Computed values

Compound, Space group, System, Functional, Remark, Result, lab value
MoNi, "Pmma, #51", -, HSE06, -, electronic DOS in a window of about ±0.2 eV centered on the Fermi energy 0.614 states/eV per atom; average Fermi velocity 4.204 10⁵ m/s, -
dicopper tin trisulfide, "Imm2, #44", -, r2SCAN, without LO-TO splitting, highest phonon wavenumber at q = 0 (without LO–TO splitting) 350 cm⁻¹, -
In2Al3N5, "R3m, #160", under 15 GPa, PBEsol, doubtful, static εr 10, -
Nb10ReNi, I4/mmm, -, r2SCAN, -, electronic DOS in a window of about ±0.4 eV centered on the Fermi energy 0.934 states/eV per atom, -
Zn2MnI6, "P-31m, #162", -, LDA, -, magnetic moment per atom 0.6 Bohr magnetons per atom, -
CSi3, "P-3m1, #164", -, GFN1-xTB (tight binding), -, cell volume per atom 16 Å³ per atom, -
MgSO4, Cmcm, -, r2SCAN, without LO-TO splitting, highest phonon wavenumber at q = 0 (without LO–TO splitting) 1244 cm⁻¹, "MgSO4 (Pnma): highest zone-centre phonon = 1256 cm⁻¹ (powder, Raman spectroscopy)"
C38-type manganese aluminum germanide, -, under biaxial strain of -1% in the (110) plane, HSE12, -, electronic DOS in a window of about ±0.2 eV centered on the Fermi energy 0.220 states/eV per atom; spin polarisation in the vicinity of the Fermi level 3.61 %; largest atomic spin magnetic moment 3.994 Bohr magnetons, "unstrained MnAlGe (P4/nmm): ordered moment = 1.4 μB (powder, for Mn, neutron diffraction)"
LaLu5WO12, "P1, #1", -, PBEsol, doubtful, average electron effective mass 3.00 m0, -
InGaAl2P3Sb, Cm, -, GFN1-xTB (tight binding), -, vt (polycrystal) 2.647 km/s; θD from the mean sound velocity 308.6 K, -
Zn2Cd3S3Se2, "R3m, #160", -, LDA, -, ΔEf -0.6 eV/atom, -
LiBa4CuC2O10, I-42m, -0.75% uniaxial strain along [100], HSE06, -, lowest Γ-point phonon frequency excluding acoustic modes (imaginary reported as negative) 47.86 cm⁻¹, -
TaTiN2, Cmc21, -, PBEsol, without LO-TO splitting, highest phonon wavenumber at q = 0 (without LO–TO splitting) 611 cm⁻¹, -
Cs3RhF6, "R-3, #148", -, r2SCAN, -, direction-averaged optical dielectric constant 2.443; static refractive index n(0) averaged over directions 1.563; refractive index difference ne − no 0.005, -
In5Al2As5Bi2, "R3m, #160", -, r2SCAN, without LO-TO splitting, highest phonon wavenumber at q = 0 (without LO–TO splitting) 356 cm⁻¹, -
Cs3RbLi2P2, Pm, -, HSE06, -, ΔEf -0.4 eV/atom, -